DFT results

crystal, symmetry, case, method, remark, result, observed
Sc6GaN7, "Immm, No. 71", "(100) biaxial strain, ε = +0.5%", DFT (PBEsol), -, strain energy E_s 0.732 meV atom⁻¹; ⟨σ_∥⟩ (tension positive) 2.373 GPa, -
rock-salt GeC, -, -, CHGNet 0.3.0 (machine-learned potential), -, Voigt–Reuss–Hill shear modulus 91.72 GPa; E_Hill 248.6 GPa; elastic stiffness coefficient c11 358.4 GPa; elastic stiffness coefficient c12 249.4 GPa; elastic stiffness coefficient c44 130.0 GPa; Poisson's ratio (Hill) 0.355, -
ZrTaW2Si8, "C222, No. 21", uniaxially strained by -3% along [100], DFT (PBE), doubtful: it includes the strain energy of another functional's geometry, strain energy E_s 15.44 meV atom⁻¹, -
α-rhombohedral B, -, uniaxially strained by +1.5% along [1-100], r2SCAN meta-GGA, without LO-TO splitting, top zone-centre optical mode 1186 cm^-1, -
MoN, P63mc, started as wurtzite, PET-OMAD-S (machine-learned potential), -, ΔH_f -0.31 eV per atom, MoN (phase not stated): formation enthalpy -70 kJ/mol
KTiSSe, "Pmm2, No. 25", -, DFT (PBE), -, density of states within about 0.2 eV of the Fermi energy 0.567 states/eV per atom; mean Fermi velocity ⟨v_F⟩ 1.233 10⁵ m/s; electron spin polarization in an energy window around E_F 93.27 %; highest spin moment of any atom 1.188 Bohr magnetons, -
fluorite CdF2, Fm-3m, -1.2% biaxial strain in the (001) plane, WC, -, calculated E_g 2.98 eV, unstrained CdF2 (Fm-3m): band gap 8.0 eV (approximate)
Pd, Cmcm, -, GFN1-xTB (tight binding), -, mean atomic volume 16.3 Å³/atom, Pd (Fm-3m): volume 14.71 Å³/atom (diffraction)
rock-salt YSb, Fm-3m, -, DFT (PBE), -, Poisson's ratio (Hill) 0.252; longitudinal wave velocity of the polycrystalline aggregate 4.324 km/s; S-wave velocity of the polycrystalline material 2.491 km/s; Θ_D (elastic) 264.9 K, -
AuAg3In3Ga, "Amm2, No. 38", "(010) biaxial strain, ε = -2%", DFT (PBEsol), -, density of states within about 0.2 eV of the Fermi energy 0.336 states/eV per atom, -
MnGaAlS4, -, "sheet, fixed MnGaAlSe4 cell", DFT (PBE), -, net spin moment 0.65 μB/atom, -
MgCdS2, "R3m, No. 160", "(0001) biaxial strain, ε = +1%", DFT (PBEsol), without LO-TO splitting, top zone-centre optical mode 332 cm^-1, -
Li2CuO2, "C2/c, No. 15", uniaxially strained by -1.5% along [100], PW91, -, density of states within about 0.2 eV of the Fermi energy 0.577 states/eV per atom, -
Pb3GeSi6, R3m, on the lattice of Sn3GeSi6, DFT (PBE), -, density of states within about 0.2 eV of the Fermi energy 0.129 states/eV per atom, -
wurtzite CdTe, P63mc, -, DFT-LDA, -, mean atomic volume 33.6 Å³/atom, CdTe (F-43m): volume 34.01 Å³/atom (diffraction)
CdRuP2, "R3m, No. 160", -, DFT (PBE), -, ΔH_f 0.06 eV per atom, -